Calculated properties

## GaI (Pnma)
HSE results
computed band gap: 2.03 eV

## Cs3SbO4 (I-42m)
HSE results
computed band gap: 4.35 eV

## Ga2LiKCs4F12 (R-3m)
r²SCAN results
computed band gap: 7.35 eV

## Ba2Cu4Zr3S10 (C2/m)
GGA-PBEsol results
computed band gap: 0.21 eV

## Mn2TeO6 (Pmn21)
GGA-PBE results
computed band gap: 0.67 eV

## Zn3CdTe4 (I-42m)
HSE results
computed band gap: 1.93 eV

## Sr2InReO6 (P21/c)
HSE results
computed band gap: 1.31 eV

## BiCaNaF6 (P3)
r²SCAN results
computed band gap: 5.59 eV

## CoCuTl2Cl6 (I4/m)
r²SCAN+U results
computed band gap: 0.96 eV

## RhTeI (P21/m)
HSE results
computed band gap: 1.18 eV

## In2CaP2 (P63/mmc)
DD-RSH-CAM with spin-orbit coupling results
computed band gap: 1.26 eV

## Si2SeS3 (P21)
r²SCANh results
computed band gap: 3.73 eV

## VTiLa2O6 (C2/m)
r²SCAN+U results
computed band gap: 1.04 eV

## CoGdC2 (Amm2)
r²SCAN results
computed band gap: 0.00 eV

## CdPtB2O6 (R-3)
HSE results
computed band gap: 4.14 eV

## B3AsO6 (C2)
HSE results
computed band gap: 6.15 eV

## Mn3NiCu2O8 (R-3m)
r²SCAN results
computed band gap: 0.32 eV

## Cd2Mn3Te5 (R3m)
r²SCAN+rVV10 results
computed band gap: 0.00 eV

## Zn2NBr (Ima2)
HSE results
computed band gap: 2.98 eV
lab value: Zn2NBr (Pna21): band gap 3.28 eV

## LiSrVO4 (I-4)
r²SCAN+rVV10 results
computed band gap: 4.02 eV

## Mn2CaSb2 (I41md)
HSE results
computed band gap: 1.01 eV

## NaZr2N3 (P-3m1)
r²SCAN results
computed band gap: 2.21 eV

## Os2LuSi (R-3m)
GGA-PBE results
computed band gap: 0.00 eV

## InCuLa2O6 (P21/c)
r²SCAN results
computed band gap: 0.80 eV